crystal & symmetry & case & measured & functional & result \\
\hline
ordered YInAl$_{0.5}$Ga$_{1.5}$O$_6$ & R3 & - & - & SevenNet-l3i5+D3(BJ) (machine-learned potential) & elastic Debye temperature 497.9 K \\
chalcopyrite GaP$_{0.5}$As$_{0.5}$ & I$\bar{4}$2d & (110)-oriented surface, 13.7 Å thick film & bulk GaP0.5As0.5 (alloy, F-43m): band gap 2.0 eV (300 K) & HSE06@PBE & computed band gap 1.5 eV \\